Simulation summary

Formula; Symmetry; Case; Theory; Result; measured
cubic GaN; -; -; PBEsol; "elastic constant C44 153.8 GPa; Poisson's ratio (Hill average) 0.261; Vickers hardness (empirical estimate) 16.14 GPa; longitudinal speed of sound in a polycrystal 7.355 km/s; transverse speed of sound in a polycrystal 4.181 km/s; elastic Debye temperature 615.4 K"; "Knoop hardness 1830 kgf/mm², or 17.95 GPa (zincblende); GaN (F-43m): C44 157.7 GPa (film, 515 nm, 295 K, surface Brillouin scattering); GaN (P63mc): Poisson's ratio 0.183 (298 K), transverse speed of sound 4.44 km/s (from the single-crystal elastic constants), Debye temperature 600 K (298 K); GaN (wurtzite, P63mc): longitudinal speed of sound 8 km/s"
Al5P2As2Sb; I-4m2; -; PET-OMAD-S (machine-learned potential); elastic constant C44 46.02 GPa; -
Li2PBiO6; R3; -; MACE-MPA-0 (machine-learned potential); "elastic constant C44 6.31 GPa; Poisson's ratio (Hill average) 0.315"; -
Li2TaSbO6; R3; -; PET-OMat-S+D3(BJ) (machine-learned potential); "elastic constant C44 133.3 GPa; Poisson's ratio (Hill average) 0.202; longitudinal speed of sound in a polycrystal 6.676 km/s; transverse speed of sound in a polycrystal 4.080 km/s; elastic Debye temperature 613.1 K"; -
In3Al3P5As; P3m1; -; MACE-MPA-0 (machine-learned potential); elastic constant C44 30.39 GPa; -
Ni2CoPtAl4; P4/mmm; -; MACE-MPA-0 (machine-learned potential); "elastic constant C44 102.4 GPa; Poisson's ratio (Hill average) 0.337; longitudinal speed of sound in a polycrystal 5.875 km/s; transverse speed of sound in a polycrystal 2.912 km/s; elastic Debye temperature 418.7 K"; -
TaGeC2; P3m1; -; PET-OMat-S (machine-learned potential); "elastic constant C44 48.35 GPa; Poisson's ratio (Hill average) 0.317; longitudinal speed of sound in a polycrystal 5.629 km/s; transverse speed of sound in a polycrystal 2.913 km/s; elastic Debye temperature 409.9 K"; -
NbF5; I4/m; on the lattice of BiF5; PET-OMat-S+D3(BJ) (machine-learned potential); "elastic constant C44 12.66 GPa; Poisson's ratio (Hill average) 0.176"; -